[r²SCAN+rVV10] Co₅TiSc₄ (No. 123), nonmagnetic calculation: crystallographic density D_x = 6.05 g/cm^3, atomization energy per atom = 4.91 eV per atom, density of states at the Fermi energy = 0.661 per eV per atom
[r²SCANh] Ag4BeGa3(SO4)8 (P1) (remark: the magnetic order is undecided): magnetic moment = 0.0 μ_B/atom
[the study of adsorption in BEEF-vdW (on RPBE's structures)] W₃Nb₂ (No. 139), (110) surface: BEEF-vdW uncertainty in the adsorption energy of CO = 0.21 eV
[DFT-r2SCAN] Ti3CrAl2 (Cmmm): modulus of rigidity (G) = 67 GPa, tensile modulus = 173 GPa
[r²SCAN+rVV10] SnLa₂Te (No. 166): crystallographic density D_x = 6.21 g/cm^3, E_compound − E_competing phases = 21 meV/atom, atomization energy per atom = 5.03 eV per atom, density of states at the Fermi energy = 0.17 per eV per atom
[DFT-r2SCAN] FeCo₂Ge (No. 123): magnetic moment = 1.5 μ_B/atom [observed: FeCo2Ge (Fm-3m): saturation moment per atom = 1.498 μB (polycrystal, saturation magnetization)]
[r²SCAN+rVV10] Zr₄MgN₅ (No. 87): crystallographic density D_x = 6.52 g/cm^3, E_compound − E_competing phases = 13 meV/atom, atomization energy per atom = 6.87 eV per atom, density of states at the Fermi energy = 0.20 per eV per atom
[r²SCAN, for its lowest face] Sc5In2O2 (Imma): surface energy γ = 1.01 J/m², electron work function = 3.54 eV
[DFT-r2SCAN] Ga₂BeSiN₄ (No. 121), (102) surface: specific surface energy = 2.3 J/m²
[r²SCAN+rVV10] AlAg₂BS₄ (No. 82): formation enthalpy = -0.6 eV per atom
[DFT-r2SCAN] Y2NiGaSi5 (Amm2), (001) surface, no spin: specific surface energy = 1.1 J/m²
[r²SCAN+U] NiCaTeO₆ (No. 149): crystallographic density D_x = 4.89 g/cm^3, E_compound − E_competing phases = 8 meV/atom
[DFT-r2SCAN] Cu₇₂IrSi₂₃ (No. 187): crystallographic density D_x = 8.02 g/cm^3, E_compound − E_competing phases = 51 meV/atom, atomization energy per atom = 4.16 eV per atom, density of states at the Fermi energy = 0.27 per eV per atom
[DFT-r2SCAN] RhY₂ (No. 140), (211) surface (remark: on (211), C next to Y, H to Rh and Y): r2SCAN activation energy for CH₄ dissociation from the gas phase = 0.696 eV, DFT-r2SCAN reaction barrier for CH₄ dissociation from the adsorbed molecular precursor = 0.86 eV, energy of the CH₄ dissociation transition state with the r2SCAN functional = 0.70 eV, dissociative chemisorption energy of CH₄ with fragments on neighbouring sites at the r²SCAN level = -0.57 eV
[DFT-r2SCAN] AlPt₇Ca₂P₃ (No. 119), (114) surface: specific surface energy = 1.3 J/m²
[DFT-r2SCAN] TlGaTe2 (I4/mcm): average volume per atom = 32 Å3/atom [observed: volume = 30.48 Å³/atom (diffraction)]